compound, system, method, mean atomic volume [A^3/atom], lab value
zinc-blende indium monophosphide, -, PBE, 26, volume = 25.03 Å³/atom (diffraction)
zinc-blende ZnSe, -2.4% [001] uniaxial strain, PBEsol, 22, unstrained ZnSe (F-43m): volume = 22.55 Å³/atom (diffraction)